Simulation summary

DFT-r2SCAN run on Pd4LaSb2 [P42/mnm], (310) surface finished: work function φ = 3.94 eV
r2SCAN+rVV10 run on BaSc2Bi2O [P4/mmm] finished: mass density = 7.09 g/cm³, signed distance to the hull of all other phases (positive above) = 24 meV/atom, E_coh = 4.88 eV per atom, N(EF) = 0.15 per eV per atom
r2SCAN+rVV10 run on Ge3MoO6 [C2/c] finished: bulk elastic modulus = 26 GPa
r2SCAN+U run on SrCaCuP2O8 [P-1] finished: bulk elastic modulus = 81 GPa
BSE on r2SCAN run on PdP2O6 [Pmna] finished: X-ray linear dichroism (XLD) at the oxygen K edge = 1.72 Mb, E_CBM − E_peak for the first O K-edge XANES peak (BSE) = 2.8 eV
DFT-r2SCAN run on Ir4YCa2Ge4 [I-42m], (110) surface (remark: perhaps lowered by a distortion) finished: surface energy = 1.43 J/m²
DFT-r2SCAN run on Ta4W3Ru [Pmmm] finished: formation energy from the elements = -0.23 eV per atom
r2SCAN+rVV10 run on otavite (CdCO3) [R-3c] finished: ω_max(Γ) without LO-TO splitting = 1408 cm^-1, dominant Raman peak position (120–400 cm⁻¹ window) = 278 cm^-1, scattering efficiency S of the strongest band at Raman shifts from 120 to 400 cm⁻¹ = 65.6 10⁻⁹ per cm and steradian, area of the dominant Raman band in the 120–400 cm⁻¹ window normalised to the whole-spectrum area = 42 %, Raman efficiency summed over all non-longitudinal modes between 120 and 400 cm⁻¹ = 81.2 10⁻⁹ per cm and steradian [experimental value: highest zone-centre phonon = 1393 cm⁻¹ (powder, Raman at ambient conditions)]